With r2SCAN, we obtain for Na2NiH4 [I4/mmm] a DOS near E_F (about ±0.4 eV) of 0.152 states/eV per atom.
With PBEsol, we obtain for Sb2SeTe2 [#2] a computed energy separation between the highest filled and lowest empty states of 0.120 eV.
Calculations on Ca2Ni3GaGe4 [P-4m2] with r2SCAN+rVV10 yield a DOS near E_F (about ±0.4 eV) of 0.422 states/eV per atom.
Calculations on intermetallic Pd6AuIn5 (0 0 1) [#71] (film thickness 6.8 Å) with PBEsol yield a DOS near E_F (about ±0.2 eV) of 0.335 states/eV per atom.
Calculations on the (11-20) surface plane of cadmium mercury sulfide Cd2HgS3 [#156] (film thickness 4.1 Å) with PET-OMAD-S (machine-learned potential) yield a surface energy per unit area of 0.30 J m-2.
With r2SCAN, we obtain for a Re atom occupying a Zr lattice site in c-N4Zr3 (1 of 12 replaced) (remark: doubtful) a ΔE_sub of 5.72 eV.
With PBEsol, we obtain for a neutral missing Se atom (next to 2 Hf and 1 Ti) in a sheet of hafnium titanium vanadium selenide HfTiVSe6 (27-atom supercell, referenced to the pure elements) a defect formation energy of 2.04 eV.
Calculations on TiTaAl4 [I-4m2] with LDA yield a DOS near E_F (about ±0.4 eV) of 0.504 states/eV per atom.
Calculations on ordered Ta1.5Nb1.5GaN [#8] with HSE06 yield an E_form of -0.78 eV atom⁻¹.
With r2SCAN, we obtain for the (0001) surface of CrPd3Cu3 [P63/m] (6.6 Å film) (remark: not the ground state) a surface energy per unit area of 1.45 J m-2.
With r2SCANh, we obtain for an As atom occupying an O lattice site (4-fold site) in calcium tin oxide Ca2SnO4 [#55] (1 of 16 replaced) a computed largest eigenvalue gap in the neighborhood of the Fermi level of 1.233 eV, a computed energy separation between the highest filled and lowest empty states of 1.233 eV, a total spin magnetic moment of the cell of 1 μB and a largest single-site spin moment (m_max) of 0.495 μB. In experiments on undoped Ca2SnO4 (Pbam), the band gap is 5.05 eV.
Calculations on a neutral Se vacancy (site 3 of 4) in MgPb2Se3 [P-3m1] (48-atom cell, from the pure elements) with r2SCAN yield a defect formation energy of 2.30 eV.
Calculations on a Se atom occupying a S lattice site (site 2 of 10) in silver zinc indium sulfide AgZn3InS5 [#1] (1 of 20 replaced) with HSE06 yield a cell parameter a of 6.477 Å, a b of 6.843 Å, a cell length c of 10.47 Å, a mean distance between the dopant and its 4 nearest neighbours of 2.473 Å and a volume change per atom of 0.820 %.
With HSE06, we obtain for a neutral La vacancy in LaCu2O4 [I41/a] (28-atom cell) a DOS near E_F (about ±0.4 eV) of 0.057 states/eV per atom, a spin polarization near the Fermi level of 98.71 %, a total spin magnetic moment of the cell of 1 μB and a largest single-site spin moment (m_max) of 0.305 μB.
Calculations on Zn substituting for Cu in MgNi2Cu3 [C2/m] (1 in 18) with r2SCAN yield a DOS near E_F (about ±0.4 eV) of 0.599 states/eV per atom.
With mBEEF, we obtain for intermetallic Y3Rh2Sn (1 0 1) [#123] (film thickness 9.7 Å) a vacuum work function of 3.27 eV.
With GAM, we obtain for Mo substituting for Ag (site 1 of 2) in 4H-Ag [P63/mmc] (1 in 36) a DOS near E_F (about ±0.4 eV) of 0.357 states/eV per atom.
Calculations on the (1 1 0) surface plane of lanthanum oxide La2O [#123] (film thickness 7.7 Å) with BLYP yield a vacuum work function of 1.23 eV.
With PET-OMat-S (machine-learned potential), we obtain for a neutral missing P atom (site 3 of 3) in In7NP6 [#44] (28-atom supercell, referenced to the pure elements) a defect formation energy of 1.83 eV.
Calculations on a Li atom occupying an Ag lattice site (site 4 of 5) in intermetallic Ag5Al3 [#160] (1 of 20 replaced) with PBEsol (remark: doubtful) yield a DOS near E_F (about ±0.4 eV) of 0.282 states/eV per atom.
Calculations on the (0 1 0) surface plane of thallium manganese chloride TlMnCl3 [#62] (film thickness 5.6 Å) with HSE06 yield a computed energy band gap of 4.57 eV.
Calculations on the (1 0 0) surface plane of silver niobium selenide AgNbSe3 [#63] (film thickness 5.2 Å) with HSE06 yield a DOS near E_F (about ±0.2 eV) of 0.385 states/eV per atom.
Calculations on ordered Hg0.25Zn0.75S0.25Te0.75 [#38] with PBEsol yield a softest optical mode frequency at q = 0 (negative if unstable) of 27.45 cm-1.
With SCAN, we obtain for the sodium niobium oxide NaNbO3 [#161] a mean atomic volume of 12.1 Å³ per atom. Measurements on NaNbO3 (R3c) find a volume of 11.93 Å³/atom (84 K, diffraction).
Calculations on PtNi3 [R-3m] with HSE06 yield a DOS near E_F (about ±0.2 eV) of 0.294 states/eV per atom, a spin polarization near the Fermi level of -18.33 % and a largest single-site spin moment (m_max) of 1.092 μB.
Calculations on Sb2Te3 [#43] with LDA (remark: without LO-TO splitting) yield a top zone-centre optical mode of 160 cm-1. When Sb2Te3 (rhombohedral) is measured, the highest zone-centre phonon is 165 cm⁻¹ (A1g mode).
Calculations on ordered In0.6Al0.4Sb (11-20) [#160] (film thickness 9.0 Å) with r2SCAN yield a surface energy per unit area of 0.48 J m-2.
Calculations on neutral antisite Co on the Ru sublattice in magnesium ruthenium cobalt silicide MgRuCoSi [#216] (32-atom supercell, referenced to the pure elements) with r2SCAN yield a defect formation energy of 0.31 eV.
With r2SCAN, we obtain for the (001) surface of α-cristobalite GeO2 [P41212] (9.0 Å film) an average distance from each atom to its closest neighbor of 1.717 Å, a height difference between the highest and lowest nuclei in the film of 8.208 Å and a closest atom–atom distance of 1.628 Å.
Calculations on a neutral missing Fe atom in intermetallic Hf2Fe3Sn [#194] (simulation box of 36 atoms) with mBEEF yield a DOS near E_F (about ±0.4 eV) of 0.661 states/eV per atom, a spin polarization near the Fermi level of -24.27 % and a largest single-site spin moment (m_max) of 2.486 μB.
Calculations on ordered Ge0.5Si0.5O2 [#65] with HSE06 yield a cell parameter a of 6.038 Å, a b of 6.107 Å, a cell length c of 2.763 Å, a calculated density of 5.369 g/cm3, an average distance from each atom to its closest neighbor of 1.800 Å and a closest atom–atom distance of 1.788 Å.
Calculations on a neutral interstitial Li atom in ordered PbS0.375Se0.125Te0.5 [#166] (simulation box of 32 atoms) with r2SCAN yield a largest atomic shift in the host crystal of 0.236 Å.